DFT results

Crystal	Symmetry	Case	Theory	Result	measured
Mg6ZnVO8	P4/mmm	-	r2SCAN+U	bulk modulus B 172 GPa	-
Al2CTe	I-42d	-	HSE06	mean atomic volume 19 Å³/atom	-
Sc2WC2N	P-3m1	-	revTPSS	enthalpy of formation -1.0 eV/atom	-
HgCd3Ga4As4S4	Pm	-	r2SCAN+rVV10	bulk modulus B 67 GPa	-
Ba3Al2ThO8	P21	-	r2SCAN	enthalpy of formation -3.4 eV/atom	-
Rb2InAlSn4	P21	-	r2SCAN	bulk modulus B 34 GPa	-
Tl4CdNb2O8	P-4	-	r2SCAN with independent particles and HSE06's gap	Abbe number 13.7; polarization anisotropy of the absorption onset 0.83 eV; independent-particle electronic dielectric constant 3.75; theoretical maximum solar cell efficiency for a film 500 nm thick 4.5 %; absorption coefficient at 589 nm 0.00 per μm	-
NiTi2O5	Cmcm	-	r2SCAN	enthalpy of formation -2.8 eV/atom	-
Zr2Nb3C4O	R-3m	-	PBEsol	bulk modulus B 268 GPa	-
LuTe3	Cmcm	-	r2SCAN+rVV10, from the Fermi surface	mean plasma energy ħω_p 6.11 eV	-
ZnBeSiO4	R3	-	r2SCAN	shear elastic modulus 64 GPa; E 170 GPa	-
Mg3Sc4O8	R-3m	-	r2SCAN	shear elastic modulus 102 GPa; E 249 GPa	-
Th4As5S3	P4mm	-	r2SCAN+rVV10	mean atomic volume 23 Å³/atom	-
InGeTe2	R-3m	(10-11) surface	r2SCAN+rVV10	surface energy per unit area 0.4 J/m²	-
CuZnTiO4	Imma	-	r2SCAN	maximum on-site magnetic moment 0.66 μ_B; magnetization 0.00 T; min(E_non-FM) − E_FM -1 meV per magnetic atom	-
Pd3AuO4	Cmmm	(201) surface	r2SCAN	E_vac − E_F 5.9 eV	-
Pb2NiTeO6	C2/m	(2-10) surface	r2SCAN	surface energy per unit area 0.8 J/m²	-
Ni5Si3	C2/c	(31-3) surface, spin-unpolarized	r2SCAN	surface energy per unit area 2.0 J/m²	-
MnCuSn4	P4/mcc	-	r2SCAN	shear elastic modulus 24 GPa; E 62 GPa	-
Sc7Al	P-6m2	-	r2SCAN	shear elastic modulus 28 GPa; E 72 GPa	-
Li2BaSnS4	I-42m	-	r2SCAN+rVV10	enthalpy of formation -1.5 eV/atom	-
Al2Si7C7N2	P3m1	-	r2SCAN	mean atomic volume 10 Å³/atom	-
Sc5Se4	R-3m	-	PBEsol	bulk modulus B 82 GPa	-
CsCuSe4	P212121	-	r2SCAN+rVV10	shear elastic modulus 7 GPa; E 19 GPa	-
Ta3Os	Pm-3n	-	r2SCAN	mean atomic volume 17 Å³/atom	-
Pb5Te4I	I4/m	(001) surface	r2SCAN	surface energy per unit area 0.2 J/m²	-
alpha-HgS	P3121	-	HSE06	computed VBM–CBM gap 2.5 eV	band gap 2.1 eV (red form)
PtSnTe	Pca21	-	r2SCAN+rVV10	enthalpy of formation -0.6 eV/atom	-
Sc4TiTaMo4C10	P-3m1	-	r2SCAN	ρ 6.89 g/cc; energy relative to competing phases 16 meV/atom; E_coh per atom 6.92 eV/atom; DOS at E_F 0.48 per eV per atom	-
ZnBeS2	Pmn21	bands: hse06, direction: fastest, kelvin: 300, field: 100, length: 50	ensemble Monte Carlo (on r2SCAN's valleys corrected by HSE06)	electron drift mobility in the field direction from Monte Carlo simulation 320 cm²/Vs	-
CaF2-type CoSi2	-	-	r2SCAN, at 300 K with vibrations	r2SCAN volume at room temperature including vibrational effects 12.64 Å³/atom	volume 12.87 Å³/atom (diffraction)
BONH2	P-1	-	HSE06+D3	computed VBM–CBM gap 6.1 eV	-